Computed values

Formula & Symmetry & Case & observed & Functional & Remark & Volume [Å^3/atom] \\
\hline
WCaAs$_{3}$ & C2/m, No. 12 & - & - & r²SCAN & - & 25.3 \\
Fe$_{3}$CrLi$_{4}$O$_{8}$ & P2/m, No. 10 & -0.8% (001) biaxial strain & - & PBEsol & doubtful & 8.0 \\
Al$_{2}$Co$_{4}$NiCr & R$\bar{3}$m, No. 166 & - & - & PBEsol & - & 11.1 \\
TaPtSe$_{4}$ & C2/m, No. 12 & - & - & rev-vdW-DF2 & - & 22.5 \\
rock-salt YN & - & - & volume 14.65 Å³/atom (diffraction) & PET-OMAD-S (machine-learned potential) & - & 14.3 \\
Ir$_{6}$CoRu & P4/mmm, No. 123 & at a pressure of 2.5 GPa & - & PBEsol & - & 13.4 \\
WTaSSe$_{3}$ & P$\bar{3}$m1, No. 164 & - & - & HSE06+D3(BJ) & - & 19.2 \\
In$_{4}$MgSb$_{4}$S & R3m, No. 160 & - & - & PBEsol & - & 32.5 \\
Cd3PbS2Te2 & Pm & - & - & PBEsol & - & 29.8 \\
AlCuW & Imma, No. 74 & - & - & MACE-MPA-0 (machine-learned potential) & - & 13.6 \\
MnIn$_{3}$Mg$_{2}$S$_{8}$ & R$\bar{3}$m, No. 166 & at a pressure of 1 GPa & - & r²SCAN & - & 21.4 \\
Co$_{2}$Mn$_{2}$Y & I4/mmm, No. 139 & +1% (110) biaxial strain & - & r²SCAN & doubtful & 15.7 \\